At the GLLB-SC level, a two-dimensional crystal of BiSbTe3 (both in-plane lattice constants changed by -1%) shows a calculated band gap of 1.5 eV.
At the MACE-MPA-0 (machine-learned potential) level, Heusler MnNi2Sn [Fm-3m] (uniaxial [110] strain of +2%) shows an energy relative to the unstrained cell of 1.790 meV/atom and a uniaxial stress, positive in tension of 2.194 GPa.
At the r2SCAN meta-GGA level, In4PAs3 [P-43m] (uniaxial [111] strain of +0.8%) shows an energy relative to the unstrained cell of 0.537 meV/atom and a uniaxial stress, positive in tension of 0.795 GPa.
According to HSE06@PBE, a two-dimensional crystal of InSe (indium monoselenide) has a calculated band gap of 2.4 eV.
At the r²SCAN+rVV10 level, MoReS4 [P-3m1] shows a density of states within about 0.4 eV of the Fermi level of 0.430 states/eV per atom.
According to LAK, cubic rhenium trioxide has a volume of 14 Å³ per atom. As measured, it has a volume of 13.02 Å³/atom (diffraction).
At the PBE0@PBE level, a two-dimensional crystal of WTe2 (tungsten ditelluride) shows a calculated band gap of 2.4 eV.
At the RPBE level, fluorite-type cobalt disilicide (+2% biaxial strain parallel to (001), zero out-of-plane strain) shows a density of states within about 0.2 eV of the Fermi level of 0.390 states/eV per atom, a mean Fermi velocity of 6.781 10⁵ m/s, an energy relative to the unstrained cell of 11.21 meV/atom and a mean in-plane stress, positive in tension of 6.474 GPa.